barium chromium niobium oxide (Ba₂CrNbO₆) (Fm3̄m); rSCAN (remark: not the ground state); atomic volume 13.0 A^3/atom
Pb₆Sn₂Te₅S₃ (Cm); r2SCAN; atomic volume 32.2 A^3/atom
Cd₆S₅Te (C2); r2SCAN; atomic volume 26.8 A^3/atom
Ta₂NbSe₆H₃ (Cm); optB88-vdW; atomic volume 17.4 A^3/atom
intermetallic Co₃NiCu₂ (P6̄m2); r2SCAN; atomic volume 10.9 A^3/atom
barium calcium titanium fluoride (BaCa₂Ti₃F₁₈) (Immm); PET-MAD-S 1.6 (machine-learned potential); atomic volume 19.1 A^3/atom
Ti12Al6CN5 (P-31m); r2SCAN; atomic volume 13.2 A^3/atom
intermetallic FePd₄ (I4/m); MACE-MPA-0 (machine-learned potential); atomic volume 14.9 A^3/atom
ZrRhCuIn (F-43m); PBEsol; atomic volume 16.4 A^3/atom
Sc₅Bi₃O₄S₈ (Imm2); r2SCAN+D3(BJ); atomic volume 18.8 A^3/atom
barium vanadium tin fluoride (BaVSn₂F₈) (P1̄); r2SCAN+D3(BJ)-ATM; atomic volume 16.0 A^3/atom
hafnium tin selenide (Hf₃SnSe₈) (P2/m); r2SCAN+D3(BJ); atomic volume 25.8 A^3/atom
Ba₂MgB₂S₆ (C2/m); PET-MAD-S 1.6 (machine-learned potential); atomic volume 22.6 A^3/atom
intermetallic Hf₇Ta (Im3̄m); HSE06; atomic volume 21.9 A^3/atom
intermetallic Sc₃ZrPd₂ (P4/mmm); PBEsol; atomic volume 19.1 A^3/atom
Ca₄Cu₂S₅O (C2/m); MACE-MPA-0 (machine-learned potential); atomic volume 19.8 A^3/atom
intermetallic LaHfAu₂Ga₂ (P6̄m2); PBEsol; atomic volume 20.3 A^3/atom
iron antimonide (Fe₅Sb₄) (I4/m); PET-OMat-S (machine-learned potential); atomic volume 18.1 A^3/atom
intermetallic TiNb₃Ga₂ (Cmmm); PBEsol; atomic volume 16.2 A^3/atom
intermetallic Sc₂Ru₄GaIn (P4/mmm); PET-MAD-S 1.6 (machine-learned potential); atomic volume 15.6 A^3/atom
ZrBrCl (P21/m); HSE06+D3; atomic volume 24.3 A^3/atom
calcium indium nitride (Ca₃InN₃) (P6₃/m); PBEsol; atomic volume 16.8 A^3/atom
TaV₂Ir₃Rh₃Co₃ (P1̄); PBEsol; atomic volume 12.9 A^3/atom
zirconium tin platinum sulfide (ZrSnPtS₆) (Cm); rVV10; atomic volume 21.9 A^3/atom
intermetallic Zr₃Ti₂NbNi₉ (Cm); PBEsol; atomic volume 13.6 A^3/atom
InGa4Sb5 (I-4); MACE-MPA-0 (machine-learned potential); atomic volume 31.0 A^3/atom
Ge2SnF8 (C2/m); r2SCAN+rVV10; atomic volume 14.8 A^3/atom
silver aluminum gallium selenide (Ag₄Al₃GaSe₈) (P1); PBEsol; atomic volume 24.1 A^3/atom
Ge₇Sb (R3m); r2SCAN+SOC; atomic volume 20.6 A^3/atom
NiAs-type IrSn (P63/mmc); PBEsol; atomic volume 19.2 A^3/atom; vs expt.: volume = 19.05 Å³/atom (diffraction)
tantalum rhodium gold antimonide (Ta₁₂RhAuSb₂) (Pmm2); HSE06; atomic volume 17.8 A^3/atom
WPt2Ge3 (Pmc21); r2SCAN; atomic volume 15.9 A^3/atom